When L12 Cu3Au (Pm-3m) is calculated with PBE+D3, the B_0 is 167 GPa. In experiments on Cu3Au (Pm-3m), the bulk modulus is 152 GPa.
When c-In2O3 is calculated with optB88-vdW, the B_0 is 150 GPa. When it is measured, the bulk modulus is 194.24 GPa (cubic).